DFT results

* Pb₂SnSSe₂ (P3̄m1), -2% biaxial strain in the (10-10) plane: PET-MAD-S 1.6 (machine-learned potential) volume 27.4 Å³ per atom
* Ca₂YS₃ (P3̄m1), -1.5% uniaxial strain along [0001]: r2SCAN+D3(BJ) volume 21.7 Å³ per atom
* LuInSe₂ (R3m): DFT-PBEsol volume 26.3 Å³ per atom
* rocksalt HgS (Fm3̄m): r2SCAN-L volume 21.6 Å³ per atom [measured: HgS (F-43m): volume 25.05 Å³/atom (diffraction)]
* InB₃Sb₂As₂ (Amm2), -3% biaxial strain in the (001) plane: DFT (r2SCAN) volume 18.7 Å³ per atom
* MgTiN2 (Pmmn): PET-OMAD-S (machine-learned potential) volume 11.8 Å³ per atom
* Y₃ZnCu₂ (P4/mmm): DFT (r2SCAN) volume 21.4 Å³ per atom
* ordered In₀.₇₅Ga₀.₂₅P₀.₇₅Sb₀.₂₅ (Pm): hybrid DFT (HSE06) volume 26.5 Å³ per atom
* Ge₅Si (P3m1): DFT (r2SCAN) volume 22.3 Å³ per atom
* K₂PbSb₂ (Ibam): rev-vdW-DF2 volume 42.3 Å³ per atom
* BaAg₂SiSe₄ (I4̄2m): DFT (r2SCAN) volume 26.3 Å³ per atom
* Nb2AlC MAX phase (P63/mmc): TM volume 14.4 Å³ per atom
* TiMo (I4/mmm): hybrid DFT (HSE06) volume 15.8 Å³ per atom
* Ga (R-3m): DFT (LDA) volume 21.1 Å³ per atom [measured: Ga (Cmcm): volume 18.68 Å³/atom (257 K, diffraction)]
* Cu2CdHfSe2Te2 (Fmm2), +0.5% biaxial strain in the (001) plane: DFT-PBEsol volume 26.3 Å³ per atom
* K₂PdH₂ (I4/mmm): DFT (r2SCAN) volume 20.6 Å³ per atom
* K2PbSe2O8 (R-3m): PET-OMat-S+D3(BJ) (machine-learned potential) volume 15.6 Å³ per atom
* RbNaS (P6̄m2): DFT (LDA) volume 27.4 Å³ per atom [measured: RbNaS (P4/nmm): volume 27.78 Å³/atom (diffraction)]
* W (P6/mmm): GFN1-xTB (tight binding) volume 17.6 Å³ per atom [measured: W (Im-3m): volume 15.85 Å³/atom (298 K, diffraction)]
* Cd3S2Se (Immm): DFT (r2SCAN) volume 21.2 Å³ per atom
* Ba2AuCu (P4/mmm): MS1 volume 31.2 Å³ per atom
* TaRh (P4/nmm): DFT-PBEsol volume 15.8 Å³ per atom
* ZrNiSb (P63mc): DFT (LDA) volume 17.4 Å³ per atom
* CuC₂NH₂Br (P1̄): r2SCAN+D3(BJ) volume 13.3 Å³ per atom [measured: volume 13.89 Å³/atom (120 K, diffraction)]
* Ba₈Ni₃Pt (R3̄m): hybrid DFT (HSE06) volume 44.5 Å³ per atom
* Ba₄Ge₃O₁₀ (I4/mmm), -1.5% uniaxial strain along [110]: rigid-ion Morse (force field) volume 13.0 Å³ per atom
* WRu₂Pd (P4/mmm): MS2 volume 14.1 Å³ per atom
* InGaAlP₃ (Imm2): GFN1-xTB (tight binding) volume 23.1 Å³ per atom
* Ca₂PtGaO₆ (R3̄), at 4 GPa: MACE-MPA-0 (machine-learned potential) volume 11.5 Å³ per atom
* Tl₂SiSe₃ (P1̄), -2.4% biaxial strain in the (001) plane: DFT (r2SCAN) volume 29.1 Å³ per atom
* ordered Cs₂Cd₀.₅Hg₀.₅Br (Amm2): PET-MAD-S 1.6 (machine-learned potential) volume 51.0 Å³ per atom
* CsLiMgTe₂ (I4̄m2): DFT-PBEsol volume 32.5 Å³ per atom